compound, space group, case, observed, theory, result
thallium indium arsenide Tl3InAs2, "P-1, no. 2", -, -, r2SCAN+rVV10, energy of formation -0.10 eV per atom
intermetallic Sc4FeOsTl2, "P4/mmm, no. 123", no spin, -, DFT-r2SCAN, volume 19.4 Å³ per atom
intermetallic Li2IrSn, "F-43m, no. 216", -, -, DFT-PBE, energy of formation -0.40 eV per atom
half-Heusler LiGaSi, -, -, volume 18.83 Å³/atom (diffraction), DFT-r2SCAN, volume 16.5 Å³ per atom
mercury palladium titanium selenide Hg2Pd3TiSe6, "P-3m1, no. 164", -, -, DFT-r2SCAN, energy of formation -0.57 eV per atom
beta-Nb2N, P-31m, -, "Nb2N (hexagonal, P63/mmc): density 8.31 g/cm³ (theoretical (X-ray) density)", r2SCAN+rVV10, density 8.26 g/cm³; energy above competing phases -151 meV/atom; cohesive energy 7.22 eV/atom; states at Fermi level 0.37 per eV per atom
Fe2OCl4, "Cmc21, no. 36", transition: Néel, -, "r2SCAN+U+rVV10 fit to orders, mean field", mean-field Néel temperature by the fit to orders 818 K
VBeC, P4/nmm, -, -, DFT-PBE, energy of formation -0.20 eV per atom